First-principles data

According to RPBE, HgZnSSe in R3m has a lowest optical phonon at the zone centre (negative if imaginary) of 36.31 cm⁻¹.
According to PET-MAD-S 1.6+D3(BJ) (machine-learned potential), ordered MoS1.5Te0.5 in Imm2 (-0.8% uniaxial strain along [100]) has a volume of 20 Å³/atom.
According to SevenNet-0 (machine-learned potential), Pb2HfNbO6 in Fm-3m has a lowest optical phonon at the zone centre (negative if imaginary) of -89.34 cm⁻¹.
According to r2SCAN meta-GGA, Al2SbBi in R3m has a calculated smallest direct gap of 0.903 eV.
According to RPBE, InGaAsBi in Pmm2 has a calculated band gap of 0.0 eV.
According to PBE0, indium nitride in P6_3/mmc has a calculated band gap of 1.1 eV. Experimentally, InN (wurtzite, P63mc) has a band gap of 0.69 eV (298 K).
According to DFT-LDA, TiSn3S7Se in P3m1 (-0.8% uniaxial strain along [1-100]) has a calculated band gap of 0.0 eV.
At the DFT-LDA level, Pt2Mo-type VNi2 in Immm shows a density of states within about 0.2 eV of the Fermi level of 0.868 states/eV per atom and a mean Fermi velocity of 3.454 10⁵ m/s.
According to PET-MAD-S 1.6+D3(BJ) (machine-learned potential), hexagonal barium iodide has a volume of 41 Å³/atom. Measurements on BaI2 (Pnma) find a volume of 42.18 Å³/atom (diffraction).
According to GFN1-xTB (tight binding), SnSi6C7 in R3m (-1.5% uniaxial strain along [11-20]) has a hole mass (harmonic mean over directions) of 1.343 m_e.
According to r2SCAN meta-GGA, AlNbO4 in P2/c has a mean electron effective mass of 1.41 m_e.
At the DFT (PBEsol) level, BiCu3S3 in R-3 shows a volume of 18 Å³/atom. Experiment gives BiCu3S3 (P212121) a volume of 19.26 Å³/atom (diffraction).
At the MACE-MPA-0 (machine-learned potential) level, CaCu3Sn4O12 in Im-3 shows a volume of 12 Å³/atom.
According to DFT-LDA, Mg2Co3Ni3C2 in P-4m2 (+1.5% biaxial strain in the (001) plane) has a volume of 10 Å³/atom.
At the DFT-LDA level, manganese aluminum in Pm-3m shows a net magnetic moment of 0.9 μB/atom.
According to DFT (PBEsol), MnRuCo2Pb2 in P-3m1 (+1.5% uniaxial strain along [1-100], other dimensions held) has a density of states within about 0.2 eV of the Fermi level of 0.593 states/eV per atom, a spin polarisation near the Fermi level of 18.54 % and a largest spin moment on one atom of 3.526 μB.
At the PET-OMat-S (machine-learned potential) level, Al4NPAs2 in R3m shows a bulk modulus of 81 GPa.
At the PET-OMAD-S (machine-learned potential) level, AuCu4 in R-3m shows a volume of 13 Å³/atom.
According to DFT-LDA, zirconium monosilicide in P6_3/mmc (+1.6% biaxial strain in the (0001) plane, other dimensions held) has a calculated band gap of 0.0 eV. As measured, unstrained ZrSi (phase not stated) has a band gap of 0 eV (metallic, no gap).
According to r2SCAN meta-GGA, inverse trirutile Cr2WO6 in P4_2/mnm (no spin) (remark: doubtful: it includes the strain energy of another functional's geometry) has an energy relative to the ferromagnetic start of 1787 meV per Cr atom.
According to PBE+D3(BJ), HfSn3Se8 in P2/m has a formation energy of -0.6 eV/atom.
According to PET-OMat-S (machine-learned potential), Y3Sc3InN7 in R3m (+0.75% biaxial strain in the (0001) plane) has a volume of 13 Å³/atom.
According to DFT (PBE), HfTa2O6 in P-3m1 has a density of 11.12 g/cm³, a mean distance to the nearest neighbour of 2.153 Å, a lattice constant a of 3.625 Å, a lattice constant c of 8.352 Å and a mean distance from the Ta site to its 8 nearest neighbours of 2.168 Å.
According to r2SCAN+D3(BJ), PbSnP2 in R3m has a calculated smallest direct gap of 1.122 eV.
According to PBE+D3(BJ), NbMoSe2Te2 in P-6m2 (at 1.5 GPa) has a volume of 22 Å³/atom.
According to DFT-LDA, Ru2Co3Al5 in P-6m2 has a density of states within about 0.2 eV of the Fermi level of 0.880 states/eV per atom, a spin polarisation near the Fermi level of -7.97 % and a largest spin moment on one atom of 0.805 μB.
At the DFT (PBE) level, 19H-silicon carbide shows a calculated smallest direct gap of 3.156 eV. As measured, SiC (cubic, F-43m) has a smallest direct gap of 6.0 eV (300 K).
According to AM05, Ba3SnTi2O9 in P4/mmm (at 4 GPa) has a mean electron effective mass of 0.63 m_e.
According to SevenNet-0 (machine-learned potential), Zn2InAl3O8 in R-3m (remark: without LO-TO splitting) has a highest zone-center phonon frequency of 666 cm-1.
According to DFT (PBEsol), Pb2SSe in P4/mmm has a shear modulus (Hill average) of 30.80 GPa, a Young's modulus (Hill average) of 77.98 GPa, an elastic constant C11 of 96.65 GPa, an elastic constant C12 of 59.39 GPa, an elastic constant C13 of 11.77 GPa and an elastic constant C33 of 140.4 GPa.
At the DFT (PBE) level, a free-standing 2D crystal of BiSb3Te6 (remark: doubtful: the k-points may have missed a band edge, or a crossing of bands) shows an ionization energy of 5.0 eV.
According to PW91, LaPt5 in P6/mmm (remark: doubtful) has a density of states within about 0.2 eV of the Fermi level of 0.623 states/eV per atom.